Calculated properties

BEEF-vdW gives tetragonal ordered TiAgCuIn0.5Al0.5 (space group P-4m2) a calculated energy band gap of 0.00 eV.
DD-RSH-CAM predicts that hexagonal Rb2NaP (space group P63/mmc) ((0001) plane strained biaxially by +1.5%, remaining dimensions unchanged) has a calculated energy band gap of 1.07 eV.
HSE06 hybrid DFT gives Ba2ZnPb (space group Fm-3m) a calculated energy band gap of 0.00 eV.
evGW0@PBEsol gives MgZn3S4 (space group P-43m) (-4.5% biaxial strain in the (001) plane) a calculated energy band gap of 3.76 eV. As measured, Zn0.75Mg0.25S (alloy, P63mc) has a band gap of 3.95 eV (film, 300 K, optical transmission).
HSE06 hybrid DFT predicts that rhombohedral Cs4BeP2 (space group R-3m) has a calculated energy band gap of 1.67 eV.
DFT (PBEsol) predicts that alpha-AlH3 has a calculated energy band gap of 2.39 eV. In experiments on it, the optical gap is 3.72 eV (powder, UV-vis diffuse reflectance absorption edge).
DFT (PBEsol) gives cubic CrFe4Co (space group F-43m) (constrained to the CrFe4Pd lattice) (remark: doubtful) a calculated energy band gap of 0.00 eV.
rVV10 gives ZrSSe (space group P21/m) a calculated energy band gap of 0.50 eV. In the lab, ZrSSe (alloy, P-3m1) shows a band gap of 1.32 eV (optical absorption).